We ran PBE on 2H-metallic silver and found that its D(E) averaged from about 0.4 eV below to about 0.4 eV above E_F is 0.280 states/eV per atom, its direction-averaged Drude plasma frequency is 8.921 eV, its Drude plasma frequency for light polarized in the basal plane is 8.947 eV, its intraband plasma energy for polarisation parallel to the c axis is 8.870 eV and its ρλ figure of merit for c-axis transport is 9.069 10⁻¹⁶ Ω m². As measured, Ag (Fm-3m) has a plasma energy of 9.1 eV (Drude model parameter) and a plasma energy of 9.1 eV (300 K, infrared Drude fit). We ran LDA on ordered TaAs0.5P0.5 (Imm2) and found that its D(E) averaged from about 0.4 eV below to about 0.4 eV above E_F is 0.213 states/eV per atom. We ran PET-MAD-S 1.6 (machine-learned potential) on Cu (Fm-3m) and found that its volume is 11 Å³/atom. As measured, Cu (Fm-3m) has a volume of 11.58 Å³/atom (diffraction). When a sheet of molybdenum(IV) telluride (180°-twisted bilayer with Te in the hollow position) is calculated with LDA, the electron affinity χ is 4.0 eV. When a sheet of moly disulfide (parallel bilayer, S-on-S stacking) is calculated with LDA, the bilayer E_bind per unit area is 0.124 J m⁻². When Janus SnSSe (P3m1) is calculated with r2SCAN+D3(BJ), the E_f is -0.5 eV/atom. When MgZnSn2Se4 (Pm) (1 + 1 superlattice) is calculated with PBE (remark: doubtful: it includes the strain energy of another functional's geometry), the E_f is -0.6 eV/atom. When ordered Pt3Sb0.5As0.5 (I4mm) (SL with (m, n) = (1, 1)) is calculated with PET-OMat-S (machine-learned potential), the volume is 17 Å³/atom.